Q: What does mTASK give for In2Al4P5As (space group P3m1)?
A: The calculated minimum vertical band gap is 3.225 eV.

Q: What does GGA-PBEsol give for B1 MgTe (+1.5% isotropic strain within the (111) plane)?
A: The E(ε) − E(0) is 3.516 meV/atom and the ⟨σ$_∥$⟩ (tension positive) is 1.442 GPa.

Q: What does HSE give for AlAuHf (space group Amm2, No. 38)?
A: The volume per atom is 18 Å³ per atom.

Task: estimate the r²SCAN result for CsRb2BiF6 (space group R3).
Answer: m$_e$* 1.42 m₀

Task: estimate the evGW0@PBEsol result for Al$_3$InP$_2$Sb$_2$ (space group P$\bar{4}$m2, No. 115).
Answer: calculated minimum vertical band gap 1.786 eV

Task: estimate the PET-OMat-S (machine-learned potential) result for Mg2Cd2SeS3 (space group Pmm2).
Answer: polycrystalline transverse sound velocity 2.832 km/s and elastic Debye temperature θ$_D$ 344.7 K

Task: estimate the HSE result for In$_2$RuFeSc$_2$ (space group Amm2, No. 38).
Answer: lattice parameter a 4.666 Å, b lattice parameter 4.664 Å, unit-cell parameter c 9.753 Å, mass per unit volume 7.455 g/cm³, average nearest-neighbor distance ⟨d$_{NN}$⟩ 2.731 Å and minimum first-shell coordination distance d$_{min}$ of Ru 2.694 Å

Q: What does GGA-PBEsol give for W$_3$Nb$_5$ (space group R32, No. 155)?
A: The bulk modulus K is 218 GPa.

Q: What does r²SCAN give for SnLa$_4$Ge$_3$ (space group Cm, No. 8) (-3% isotropic strain within the (010) plane)?
A: The frequency of the lowest Γ-point optical mode (negative values denote imaginary frequencies) is 61.35 cm⁻¹.

Task: estimate the HISS+SOC result for Bi$_3$SbO$_2$S$_4$ (space group Cm, No. 8).
Answer: calculated minimum vertical band gap 1.641 eV

Q: What does GGA-PBEsol give for SnSi11 (space group P-4m2)?
A: The frequency of the lowest Γ-point optical mode (negative values denote imaginary frequencies) is 64.29 cm⁻¹, the isotropic average of the lattice thermal conductivity tensor at 300 K is 37.55 W/m·K, the κ$_L$ (⊥ c, 300 K) is 46.90 W/m·K, the κ$_L$,c(300 K) is 18.84 W/m·K and the lattice thermal conductivity (κ$_{xx}$ + κ$_{yy}$ + κ$_{zz}$)/3 at 300 K with one isotope per element is 39.95 W/m·K.

Q: What does r²SCAN give for PbZnAsSb (space group Cc, No. 9) (remark: without LO-TO splitting)?
A: The maximum zone-center phonon frequency (no LO-TO splitting) is 230 cm⁻¹.

Task: estimate the MACE-MPA-0 (machine-learned potential) result for Al$_3$PtTa$_2$ (space group R$\bar{3}$m, No. 166) (remark: without LO-TO splitting).
Answer: maximum zone-center phonon frequency (no LO-TO splitting) 451 cm⁻¹

Task: estimate the r2SCAN+SOC result for Sn$_2$GeSi$_7$ (space group R3m, No. 160) (remark: doubtful: it includes the strain energy of another functional's geometry).
Answer: ΔH$_f$ 0.1 eV atom⁻¹

Q: What does SevenNet-0 (machine-learned potential) give for AgPt$_2$Pd$_2$Ba (space group Imm2, No. 44)?
A: The Voigt–Reuss–Hill shear modulus is 27.23 GPa, the VRH Young's modulus is 74.89 GPa, the Poisson's ratio from the Hill-averaged bulk and shear moduli is 0.375, the polycrystalline P-wave velocity is 3.403 km/s, the polycrystalline transverse sound velocity is 1.520 km/s and the elastic Debye temperature θ$_D$ is 188.3 K.

Q: What does PET-OMat-S (machine-learned potential) give for Ga$_2$CuAgO$_4$ (space group P$\bar{6}$m2, No. 187) (-3.6% isotropic strain within the (0001) plane)?
A: The frequency of the lowest Γ-point optical mode (negative values denote imaginary frequencies) is 42.51 cm⁻¹.

Task: estimate the GGA-PBEsol result for AlSc$_2$YN$_4$ (space group R$\bar{3}$m, No. 166) (under 6 GPa) (remark: without LO-TO splitting).
Answer: maximum zone-center phonon frequency (no LO-TO splitting) 683 cm⁻¹

Task: estimate the r²SCAN result for Ta$_2$GeSi$_3$ (space group Cm, No. 8) (with the lattice vectors of W$_2$GeSi$_3$).
Answer: density of states N(E) averaged over approximately E$_F$ ± 0.2 eV 0.248 states/eV per atom, Drude plasma energy ħω_p averaged over directions 5.903 eV and ρ$_{0λ}$ averaged over transport directions 12.78 10⁻¹⁶ Ω m²

Q: What does r2SCAN+D3(BJ)-ATM give for CuFr$_5$O$_2$Te (space group P4/mmm, No. 123) ((110) in-plane biaxial strain of -3%, no out-of-plane cell relaxation)?
A: The E(ε) − E(0) is 11.45 meV/atom and the ⟨σ$_∥$⟩ (tension positive) is -1.675 GPa.

In experiments on SnO2 (P42/mnm), the volume is 11.92 Å³/atom (diffraction).
Task: estimate the r²SCAN result for SnO$_2$ (space group Cc, No. 9).
Answer: volume per atom 22 Å³ per atom

Q: What does r²SCAN give for VZr$_3$Hf$_2$N$_6$ (space group P$\bar{6}$2m, No. 189)?
A: The ΔH$_f$ is -1.7 eV atom⁻¹.

Q: What does r²SCAN give for VLaNaO$_4$ (space group P4/nmm, No. 129) ([001] axis strained by -2.25%, remaining dimensions unchanged) (remark: not the ground state; without LO-TO splitting)?
A: The maximum zone-center phonon frequency (no LO-TO splitting) is 981 cm⁻¹.

Q: What does GGA-PBEsol give for AlGaZn$_2$Li (space group I$\bar{4}$m2, No. 119)?
A: The density of states N(E) averaged over approximately E$_F$ ± 0.2 eV is 0.378 states/eV per atom.

Q: What does GGA-PBEsol give for GaInNa$_2$Se$_4$ (space group I$\bar{4}$, No. 82)?
A: The bulk modulus K is 26 GPa.

Q: What does PET-OMat-S (machine-learned potential) give for Mg$_4$TeSe$_3$ (space group Pm$\bar{3}$m, No. 221) (+2% isotropic strain within the (111) plane)?
A: The E(ε) − E(0) is 6.399 meV/atom and the ⟨σ$_∥$⟩ (tension positive) is 2.212 GPa.

Task: estimate the mBEEF result for TaSi$_3$Ge$_4$ (space group R3m, No. 160) (remark: doubtful: it includes the strain energy of another functional's geometry).
Answer: ΔH$_f$ 0.4 eV atom⁻¹

Task: estimate the GGA-PBEsol result for Sr2HgO3 (space group R-3m).
Answer: frequency of the lowest Γ-point optical mode (negative values denote imaginary frequencies) 74.78 cm⁻¹, mean electronic dielectric constant ε$_∞$ 4.013, isotropic average of the lattice thermal conductivity tensor at 300 K 5.385 W/m·K, κ$_L$ (⊥ c, 300 K) 4.658 W/m·K, κ$_L$,c(300 K) 6.840 W/m·K and lattice thermal conductivity (κ$_{xx}$ + κ$_{yy}$ + κ$_{zz}$)/3 at 300 K with one isotope per element 5.415 W/m·K

Q: What does HISS give for SnScIO$_6$ (space group P312, No. 149)?
A: The m$_e$* is 0.84 m₀.

Task: estimate the BEEF-vdW result for NbGe$_2$ (space group I4/mmm, No. 139).
Answer: frequency of the lowest Γ-point optical mode (negative values denote imaginary frequencies) 155.2 cm⁻¹

Task: estimate the HSE result for Ni$_2$SrF$_6$ (space group P$\bar{3}$1m, No. 162) (remark: doubtful).
Answer: directional harmonic mean hole mass ⟨1/m$_h$*⟩⁻¹ 7.641 m₀

Q: What does RS-DDH give for AgK$_3$Rb$_2$O$_2$Te (space group Pmm2, No. 25)?
A: The calculated minimum vertical band gap is 3.724 eV.

Q: What does r²SCAN give for Si$_3$Ge$_2$Sn (space group I$\bar{4}$m2, No. 119) (under 1 GPa)?
A: The frequency of the lowest Γ-point optical mode (negative values denote imaginary frequencies) is 69.23 cm⁻¹, the isotropic average of the lattice thermal conductivity tensor at 300 K is 30.36 W/m·K, the κ$_L$ (⊥ c, 300 K) is 35.56 W/m·K and the lattice thermal conductivity (κ$_{xx}$ + κ$_{yy}$ + κ$_{zz}$)/3 at 300 K with one isotope per element is 33.91 W/m·K.